DFT results

Task: estimate the r2SCAN0 result for full-Heusler Ru₂MnGe.
Answer: formation energy -0.5 eV/atom

Task: estimate the r2SCAN0 result for K₂EuSiSe₅ in P2₁/c.
Answer: computed band gap 3.3 eV
Measurements on it find a band gap of 2.0 eV (monoclinic).

Q: What does PET-OMat (a learned potential that was trained on PBE), at its own relaxed structure and not DFT's give for orthorhombic barium bromide?
A: The formation energy is -2.2 eV/atom.
In experiments on it, the formation enthalpy is -757.2 kJ/mol, or -2.616 eV/atom (quoted from a thermochemical compilation).

Q: What does HSE06+D3 give for intermetallic NbCo₃ in P6₃mc?
A: The volume is 13 Å³/atom.

Task: estimate the MS2 result for tellurium tetrachloride in C2/c.
Answer: lattice constant a 17.694 Å, lattice constant b 10.775 Å, lattice constant c 15.862 Å and cell angle β 116.65 degrees

Q: What does PBE0 give for monoclinic arsenic telluride?
A: The lattice constant a is 15.030 Å, the lattice constant b is 3.994 Å, the lattice constant c is 10.173 Å and the cell angle β is 93.89 degrees.
Experiment gives it a = 14.4 Å (300 K, on the paper's own axes).

Task: estimate the revPBE+D3 result for thallium arsenic selenide in R3m.
Answer: formation energy -0.3 eV/atom

Task: estimate the DFT-LDA result for dysprosium vanadate in I4₁/amd.
Answer: formation energy -3.4 eV/atom